DFT results

NdAlH₆(11-20) surface [R-3m] (film thickness 6.3 Å) was studied in DFT-PBEsol, where its largest spin moment on one atom equals 2.882 μB.

Within r2SCAN+SOC, RhAuCu14 [Amm2] is found to have a density of states within about 0.4 eV of the Fermi level of 0.371 states/eV per atom.

The (100) surface of Hf3C2O [C2/m] (14.6 Å film) was studied in DFT-PBEsol, where its work function equals 2.9 eV.

Within WC, SrSiS3 [Pm-3m] is found to have a density of states within about 0.4 eV of the Fermi level of 0.408 states/eV per atom.

A neutral missing lead atom (v(Pb)) in Cs₂AgPbCl₆ [I4/mmm] (supercell size: 40 atoms) was studied in DFT-r2SCAN, where its density of states within about 0.4 eV of the Fermi level equals 0.176 states/eV per atom.

PtNi₂(1 0 0) surface [C2/m] (film thickness 15.4 Å) was studied in MACE-MPA-0 (machine-learned potential), where its surface energy equals 2.3 J/m².

Magnesium substituting for indium (Mg(In)) in InGaSSe [P2/m] (1 out of 8) was studied in WC (remark: doubtful: it includes the strain energy of another functional's geometry), where its substitution energy equals -0.3 eV.

Within revTPSS, Zr5NbAu2 [P-4m2] (remark: doubtful: it includes the strain energy of another functional's geometry) is found to have an energy of mixing from Nb3Au and Zr3Au in the Pm-3n structure of -9.832 meV/atom.

Within r2SCAN+rVV10, a neutral oxygen interstitial (Oᵢ) in Sc₄CoPd₂Zn [R-3m] (vs. pure elements, 32 atoms/cell) is found to have a defect formation energy of -3.9 eV.

Within rVV10, a sheet of Ga6Te4SeS [Cm] (2 layers) is found to have a cleavage energy of 0.4 J/m².

Cobalt substituting for vanadium (Co(V)) in C15 TaV₂ [Fd-3m] (1 out of 16) was studied in DFT-HSE06, where its substitution energy equals -1.0 eV.

Within DFT-PBEsol, Ba₂AuSi(11-20) surface [R3m] (film thickness 6.7 Å) is found to have a density of states within about 0.2 eV of the Fermi level of 0.675 states/eV per atom.

The (100) surface of SrTcO3 [C2/m] (12.2 Å film) was studied in HLE17, where its electron affinity equals 4.4 eV.

Within DFT-HSE06, chlorine substituting for tellurium (Cl(Te)) (5-fold site) in Ge₂SbTe₄ [P-1] (1 out of 20) is found to have a substitution energy of -1.1 eV.

Within r2SCAN+rVV10, a neutral missing sulfur atom (v(S)) (next to 3 W) in WMo₃S₄Te₄ [P-6m2] (supercell size: 48 atoms) is found to have a mean outward shift of the defect site's first shell of neighbours of -0.014 Å and a largest shift of a host atom of 0.067 Å.

Nb₂O₂F₃ [C2/c] was studied in DFT-r2SCAN, where its volume equals 13 Å³ per atom. In experiments on Nb2O2F3 (C2/c), the volume is 12.79 Å³/atom (296 K, diffraction).

Co substituting for Zn in ZnTe [F-43m] (1 in 27) was studied in BEEF-vdW, where its net spin moment of the cell equals 3.001 μB and its largest spin moment on one atom equals 2.136 μB.

Within DFT-r2SCAN, TaNb₃Pt₁₂ [Fmm2] is found to have a density of states within about 0.4 eV of the Fermi level of 0.541 states/eV per atom and an energy of mixing from TaPt3 and NbPt3 in the Pmmn structure of -0.149 meV/atom.

Within DFT-r2SCAN, Ga₂Te₅(1 0 1) surface [I4/m] (film thickness 10.3 Å) is found to have an ionization potential of 5.5 eV.

Within DFT-r2SCAN, a neutral Li interstitial in Ba2Lu2O5 [Ima2] (36-atom cell, from the pure elements) (remark: doubtful) is found to have a defect formation energy of 1.0 eV.

Within optB86b-vdW, the (110) surface of TiRhCuSn [F-43m] (8.8 Å film) is found to have a work function of 4.5 eV.

L12 Fe₃Al [Pm-3m] was studied in HSE03, where its density of states within about 0.4 eV of the Fermi level equals 0.512 states/eV per atom, its spin polarisation near the Fermi level equals -45.71 % and its largest spin moment on one atom equals 2.997 μB. When Fe3Al (D03, Fm-3m) is measured, the ordered moment is 1.46 μB (for Fe, Fe1 site).

Within TASK, GaSiO₃(11-20) surface [P-31m] (film thickness 4.7 Å) (remark: doubtful: the cells may differ in a second way, such as a distortion that only some of them made, so their differences needn't come from the stated change) is found to have an electron affinity of 2.4 eV.

Ta substituting for La in LiLa2FeO6 [R-3] (1 in 8) was studied in DFT-r2SCAN (remark: not the ground state), where its lattice constant a equals 5.464 Å, its lattice constant c equals 13.18 Å, its mean distance from the doped site to its 9 nearest neighbours equals 2.361 Å and its change in volume per atom equals 1.320 %.